{"formula": "ordered Ga₀.₅Al₀.₅As₀.₂₅Sb₀.₇₅", "sg": "P4̄m2, No. 115", "xc": "PBEsol", "average volume per atom [Å^3/atom]": 27}
{"formula": "Pb2TiNbO6", "sg": "P4/mmm", "xc": "MACE-MPA-0 (machine-learned potential)", "average volume per atom [Å^3/atom]": 13}
{"formula": "Li₂SbNbO₆", "sg": "R3̄, No. 148", "xc": "PET-OMat-S (machine-learned potential)", "average volume per atom [Å^3/atom]": 11}
{"formula": "ordered Ta₀.₅Nb₀.₅N", "sg": "C2, No. 5", "xc": "revTPSS", "average volume per atom [Å^3/atom]": 11}
{"formula": "CuBr₂", "sg": "C2/m, No. 12", "case": "+1.6% (001) biaxial strain", "xc": "GFN1-xTB (tight binding)", "remark": "doubtful: it relaxed to a cell whose proportions differ from the given one's by over 8%", "average volume per atom [Å^3/atom]": 25, "experiment": "unstrained CuBr2 (C2/m): volume = 25.58 Å³/atom (293 K, diffraction)"}
{"formula": "Ga₂AsBi", "sg": "P4̄m2, No. 115", "case": "-1.5% (110) biaxial strain", "xc": "SevenNet-0 (machine-learned potential)", "average volume per atom [Å^3/atom]": 28}
{"formula": "Rb₂PbCdCl₆", "sg": "P4/mmm, No. 123", "xc": "SevenNet-l3i5 (machine-learned potential)", "average volume per atom [Å^3/atom]": 34}
{"formula": "Si₄C₃Ge", "sg": "Amm2, No. 38", "xc": "r2SCAN", "average volume per atom [Å^3/atom]": 13}